In the lab, RbScS2 (R-3m) shows a volume of 23.98 Å³/atom (293 K, diffraction). RbScS2 in P63/mmc was studied in HSE06 hybrid DFT, where its average volume per atom equals 24 Å³ per atom.
Within DFT (PBEsol), BaSrNH in P6₃mc, No. 186 (on the lattice of BaCaNH) is found to have a photon energy at which the absorption coefficient reaches 10 μm⁻¹ of 1.973 eV, a reflectivity at 589 nm of 34.39 %, a refractive index at 589 nm of 3.621, a 589 nm extinction coefficient of 0.850, a refractive index at 193 nm of 1.409 and a 193 nm extinction coefficient of 1.118.
Within r2SCAN meta-GGA, In₃Ga₂AlP₆ in Pm, No. 6 (at 1.5 GPa) is found to have an average volume per atom of 22 Å³ per atom.
Within DFT-LDA, Li₂CdIn in Fm-3m, No. 225 is found to have an E_form of -0.3 eV/atom.
Within PET-OMat-S (machine-learned potential), SrMg₅P₄ in P-3m1, No. 164 is found to have an average volume per atom of 22 Å³ per atom.
CaAuAl in Pnma was studied in MACE-MPA-0 (machine-learned potential), where its average volume per atom equals 22 Å³ per atom.
Within HSE06 hybrid DFT, HfWN₂ in P-6, No. 174 (-0.8% biaxial strain in the (10-10) plane) is found to have an electronic DOS in a window of about ±0.4 eV centered on the Fermi energy of 0.102 states/eV per atom.
Within HSE06 hybrid DFT, SnFBr in P21/m is found to have a theoretical E_g of 2.8 eV.
Al₇N₂P₃As₂ in R3m, No. 160 was studied in PET-OMAD-S (machine-learned potential), where its second-order elastic constant C44 equals 36.71 GPa, its Poisson's ratio (Hill) equals 0.322, its empirical-model Hv equals 5.555 GPa, its polycrystalline longitudinal sound velocity equals 6.801 km/s, its v_t (polycrystal) equals 3.484 km/s and its Debye temperature from elastic constants equals 443.4 K.
Within DFT (PBEsol), CaPb2O5 in C2/c is found to have an average electron effective mass of 0.21 mₑ.
Sb₄Ta₂O₁₁ in P-1, No. 2 was studied in HSE06 hybrid DFT, where its theoretical minimum vertical band gap equals 3.774 eV.
Within HSE06 hybrid DFT, LaIrPd in Imma, No. 74 (+4.5% biaxial strain in the (001) plane, other dimensions held) is found to have a theoretical E_g of 0.0 eV.
Within r2SCAN meta-GGA, double perovskite La₂FeCoO₆ in R-3, No. 148 is found to have an a-axis lattice constant of 5.491 Å, a unit-cell edge length c of 13.19 Å, a mass per unit volume of 7.068 g/cm^3 and an avg. NN distance r_NN of 2.032 Å.
Within r2SCAN meta-GGA, BaSnZrTiO₆ in P4mm, No. 99 (-2.25% biaxial strain in the (001) plane, other dimensions held) is found to have a theoretical minimum vertical band gap of 2.440 eV.
Within DFT (PBEsol), Ruddlesden–Popper Sr₃V₂O₇ (+2.4% uniaxial strain along [100]) (remark: doubtful) is found to have a strain energy per atom of 5.049 meV per atom and a uniaxial stress (tension positive) of 5.317 GPa.
InBN₂ in R3m, No. 160 was studied in HSE06 hybrid DFT, where its lowest Γ-point phonon frequency excluding acoustic modes (imaginary reported as negative) equals 147.7 cm^-1.
Within vdW-DF2, HfRhSn in Pnma, No. 62 is found to have an electronic DOS in a window of about ±0.4 eV centered on the Fermi energy of 0.576 states/eV per atom.
Within DFT (PBEsol), TaNi in Pnma is found to have a Debye temperature from elastic constants of 307.8 K.
Within r2SCAN+rVV10, VSn2PtS8 in P-3m1 (spins ferromagnetic) is found to have an E_form of -0.6 eV/atom.
Within MS-B86bl, Mg₄Pd₂GaAl in P-62m, No. 189 (remark: doubtful: it includes the strain energy of another functional's geometry) is found to have an E_form of -0.5 eV/atom.
Within r2SCAN meta-GGA, TiSnTaS₆ in R3, No. 146 is found to have a theoretical E_g of 0.0 eV.
Hf₆ZnBi₂ in P-62m, No. 189 was studied in HSE06 hybrid DFT, where its E_form equals -0.3 eV/atom.
Within r2SCAN meta-GGA, CdAl4P4S in R3m is found to have an E_form of -0.8 eV/atom.
Measurements on Ta2VO6 (P42/mnm) find a volume of 11.05 Å³/atom (diffraction). Within r2SCAN meta-GGA, Ta₂VO₆ in P4₂/mnm, No. 136 (remark: not the ground state) is found to have an average volume per atom of 12 Å³ per atom.
Ba₂NbIrO₆ in Fm-3m, No. 225 was studied in r2SCAN meta-GGA (remark: doubtful), where its directionally averaged hole effective mass (harmonic mean) equals 1.764 mₑ.
Within v2-sregTM, VMnIrRh in Pmmm, No. 47 (+1.5% biaxial strain in the (001) plane) (remark: doubtful) is found to have a net spin moment of 0.4 Bohr magnetons per atom.
gallium orthotantalate in Immm, No. 71 was studied in DFT (PBEsol), where its compression modulus equals 214 GPa.
mercury difluoride in Pnma, No. 62 was studied in r2SCAN meta-GGA, where its VRH shear modulus G equals 20.48 GPa, its VRH Young's modulus equals 57.14 GPa, its Poisson's ratio (Hill) equals 0.395, its polycrystalline longitudinal sound velocity equals 3.416 km/s, its v_t (polycrystal) equals 1.423 km/s and its Debye temperature from elastic constants equals 203.5 K.
ordered GeS₀.₂Te₀.₈ in C2/m, No. 12 was studied in r2SCAN meta-GGA, where its average volume per atom equals 25 Å³ per atom.
1T-platinum(IV) selenide (+5.4% shear strain between [1-100] and [11-20]) was studied in rev-vdW-DF2, where its electronic DOS in a window of about ±0.2 eV centered on the Fermi energy equals 0.281 states/eV per atom, its avg. Fermi velocity v_F equals 4.401 10⁵ m/s, its strain energy per atom equals 10.90 meV per atom and its shear component of the stress tensor equals 3.166 GPa.
BaAl₂TiO₆ in R3, No. 146 (R3 order with 67% unlike pairs) was studied in r2SCAN meta-GGA (remark: doubtful), where its directionally averaged hole effective mass (harmonic mean) equals 2.243 mₑ.
Ca₂LuSbO₆ in C2/m, No. 12 was studied in DFT (PBEsol), where its average volume per atom equals 13 Å³ per atom.